## rock-salt MgS
DFT (r2SCAN) results
atomic volume: 17.6 Å³ per atom
expt.: volume 17.61 Å³/atom (diffraction)

## BaCdO₂ in P3₁21
DFT-PBEsol results
atomic volume: 19.3 Å³ per atom
expt.: BaCdO2 (Pnma): volume 16.86 Å³/atom (diffraction)

## C24H18N6 in P-1, -1.2% biaxial strain in the (010) plane
HSE06+D3 results
atomic volume: 9.8 Å³ per atom
expt.: unstrained C24H18N6 (P-1): volume 10.20 Å³/atom (298 K, diffraction)

## MgRePd₆ in I4mm
DFT-PBEsol results
atomic volume: 14.6 Å³ per atom

## NiSn in Pm3̄m
CHGNet 0.3.0 (machine-learned potential) results
atomic volume: 16.4 Å³ per atom
expt.: NiSn (P63/mmc): volume 18.18 Å³/atom (diffraction)

## La₂TiAlSe₆ in Fm3̄m
DFT-PBEsol results
atomic volume: 23.2 Å³ per atom

## C12H28NiP2Se4 in P21/c, at 4.5 GPa
rVV10 results
remark: doubtful: the cell isn't fully relaxed
atomic volume: 8.7 Å³ per atom
expt.: C12H28NiP2Se4 (P21/c) at ambient pressure: volume 10.85 Å³/atom (100 K, diffraction)

## C₂₀H₁₆Br₂ in P1̄, +1.5% biaxial strain in the (001) plane
HSE06+D3 results
atomic volume: 10.9 Å³ per atom
expt.: unstrained C20H16Br2 (P-1): volume 10.60 Å³/atom (133 K, diffraction)

## CSi₅ in R32, +1% biaxial strain in the (0001) plane
DFT-PBEsol results
atomic volume: 16.3 Å³ per atom

## Au₃AsSeS₂ in Cm
r²SCAN+rVV10 results
atomic volume: 22.5 Å³ per atom

## Sc₄N₂Te₃ in Pnma
DFT-PBEsol results
atomic volume: 21.9 Å³ per atom

## Cr₃Sn in Pm3̄n
DFT (r2SCAN) results
atomic volume: 13.4 Å³ per atom